DFT results

Crystal  Symmetry  System  Functional  Remark  Result  measured
GaSiN2  P6_3/mmc, #194  -  PET-OMat-S (machine-learned potential)  -  V/N 12 Å³/atom  -
NiFe  P-6m2  -  DFT-PBEsol  -  V/N 11 Å³/atom  NiFe (P4/mmm): volume = 11.49 Å³/atom (diffraction)
monoclinic nickel diphosphide  -  -  DFT (r2SCAN)  -  V/N 15 Å³/atom  volume = 14.59 Å³/atom (diffraction)
Ba2LiScO4 (barium lithium scandium oxide)  P4/mmm, #123  (001) biaxial strain, ε = +1%  RPBE  -  electron band mass 0.53 m_0  -
TlSr2AsCl2  P-6m2, #187  -  MACE-MPA-0 (machine-learned potential)  -  formation enthalpy -1.5 eV per atom  -
SnSSe  -  atomically thin sheet, +0.8% in-plane biaxial strain  r²SCAN+rVV10  doubtful  ionisation energy 6.7 eV  -
NaMnIrO4  P4322  -  PBE+U  -  cell length a 6.337 Å; c 8.632 Å  -
AlIn3Sb4  Cm  -  SCAN  doubtful: it includes the strain energy of another functional's geometry  formation enthalpy -0.2 eV per atom  -
Au6AsPO8  P23, #195  -  DFT (LDA)  doubtful  DOS near EF (about ±0.4 eV) 0.335 states/eV per atom  -
pyrite-type RuS2  Pa-3  -0.75% biaxial strain in the (001) plane  PET-OMat-S (machine-learned potential)  -  V/N 15 Å³/atom  unstrained RuS2 (Pa-3): volume = 14.72 Å³/atom (diffraction)
stishovite (silicon(IV) oxide)  P4_2/mnm, #136  +2.4% [100]/[001] shear strain  BKS (force field)  -  E_strain 3.779 meV per atom; shearing stress (τ) 6.612 GPa  -
SrCoNO2  P4/mmm, #123  -  PET-OMat-S (machine-learned potential)  without LO-TO splitting  top zone-centre optical mode 464 cm-1  -